Simulation summary

* ordered HgTe0.75Se0.25 [Pm, No. 6]: rVV10 bulk modulus B 23 GPa
* HfZnIn2 [C2/m, No. 12]: SOGGA density of states N(E) averaged over approximately E_F ± 0.4 eV 0.317 states/eV per atom
* barium aluminum tantalate [P4/mmm, No. 123]: DFT-PBEsol computed lowest direct band-gap energy E_dir 1.275 eV
* CsMgAgS2 [Cmme, No. 67], +3% biaxial strain in the (010) plane: DFT-HSE06 lattice constant a 6.477 Å, b-axis length 14.13 Å, c-axis length 6.450 Å, density 3.704 g/cm^3, average distance from each atom to its closest neighbor 2.652 Å, minimum distance from S to its nearest neighbors 2.384 Å
* GaBNAs [Pmc21], on the lattice of GaBNP: DFT-HSE06 computed lowest direct band-gap energy E_dir 0.899 eV
* Na2LiTlI4 [Cmmm, No. 65], -1% biaxial strain in the (010) plane: DFT-r2SCAN E_strain 0.854 meV/atom, mean in-plane stress σ_∥ (positive = tensile) -0.407 GPa
* LaGa6AlN8 [P-42m, No. 111]: DFT-PBEsol electron effective mass m* 0.19 m0
* ordered Sc0.5In0.5N [R3m, No. 160], -0.5% biaxial strain in the (0001) plane: DFT-r2SCAN lattice constant a 3.489 Å, c-axis length 17.05 Å, density 5.206 g/cm^3, average distance from each atom to its closest neighbor 2.115 Å, minimum distance from In to its nearest neighbors 2.159 Å, longest In–X distance (X = first-shell neighbor) 2.174 Å
* Hg3BeSeTe3 [Pmm2, No. 25]: DFT-PBEsol (remark: without LO-TO splitting) highest optical phonon frequency at Γ 447 cm-1
* LaPbO2Br [I4mm, No. 107], +2% biaxial strain in the (001) plane, other dimensions held: DFT-r2SCAN average distance from each atom to its closest neighbor 2.590 Å, minimum distance from Pb to its nearest neighbors 2.399 Å, longest Pb–X distance (X = first-shell neighbor) 2.399 Å
* HgSc4As4Se [R3m, No. 160], +3% uniaxial strain along [11-20]: DFT-PBEsol E_strain 1.041 meV/atom, tension-positive uniaxial stress 0.308 GPa
* In6Te5S [Cm]: PET-OMAD-S+D3(BJ) (machine-learned potential) bulk modulus B 29 GPa
* GaCl2Br [C2/m], at 6 GPa: DFT (LDA) computed energy gap 3.38 eV
* VNi6Bi [P4/mmm, No. 123], -3% biaxial strain in the (001) plane, other dimensions held: DFT-PBEsol (remark: without LO-TO splitting) highest optical phonon frequency at Γ 317 cm-1
* In6PSb5 [C222, No. 21], at 2 GPa: DFT-HSE06 computed lowest direct band-gap energy E_dir 0.574 eV
* ordered GeS0.5Se1.5 [Cm, No. 8], -1.2% biaxial strain in the (001) plane: rVV10 volume 28.0 Å³/atom
* ordered Hg0.6Zn0.4Te [R3m, No. 160]: PET-MAD-S 1.6 (machine-learned potential) (remark: without LO-TO splitting) highest optical phonon frequency at Γ 185 cm-1
* ZrNbS3Te [P3m1, No. 156]: r²SCAN+rVV10 minimum optical phonon frequency ω_min at the Γ point (imaginary modes negative) 21.30 cm-1
* Sn2Ge2S2TeSe [Pm, No. 6]: rVV10 bulk modulus B 27 GPa
* Rh8CoNi [P2/m, No. 10]: PET-OMat-S (machine-learned potential) transverse sound velocity v_t of the polycrystalline aggregate 3.377 km s⁻¹, Debye characteristic temperature from elastic data 468.5 K
* CaFeC [P4/nmm, No. 129]: PET-OMat-S (machine-learned potential) volume 16.4 Å³/atom
* Nb2Se3Te [P-6m2]: HSE06+D3(BJ) (remark: without LO-TO splitting) highest optical phonon frequency at Γ 322 cm-1
* CaHg2 [Imma, No. 74]: DFT (LDA) density of states N(E) averaged over approximately E_F ± 0.2 eV 0.483 states/eV per atom
* magnesium indium selenide [I-42m, No. 121], -0.8% biaxial strain in the (110) plane: PET-MAD-S 1.6 (machine-learned potential) (remark: without LO-TO splitting) highest optical phonon frequency at Γ 292 cm-1
* ordered Mg0.25Zn0.75Te [P-43m, No. 215], +3% biaxial strain in the (110) plane: DFT (LDA) computed energy gap 1.00 eV; vs observed: unstrained Mg0.25Zn0.75Te (alloy, F-43m): band gap = 2.4 eV (UV-vis-NIR transmittance)
* MgBe2ZnSe4 [P-42m, No. 111]: DFT-r2SCAN (remark: without LO-TO splitting) highest optical phonon frequency at Γ 508 cm-1
* dihafnium nitride [P-3m1, No. 164]: DFT-r2SCAN ρ(300 K) 42.0 micro-ohm cm
* ZrCu2 [Cmcm]: DFT-PBEsol (remark: without LO-TO splitting) highest optical phonon frequency at Γ 209 cm-1
* Hf3Fe2Ni [P4/mmm], +2% uniaxial strain along [100]: MACE-MPA-0 (machine-learned potential) volume 15.8 Å³/atom
* Sr2OsH6 [Fm-3m, No. 225]: DFT-PBEsol average high-frequency dielectric constant 4.422, isotropically averaged refractive index n(λ → ∞) 2.103, optical birefringence (extraordinary minus ordinary) 0.000
* Ba2LaNbO6 [C2/m, No. 12]: DFT-HSE06 enthalpy of formation -3.11 eV atom⁻¹
* Pt3C [R-3c, No. 167]: r²SCAN+rVV10 volume 13.3 Å³/atom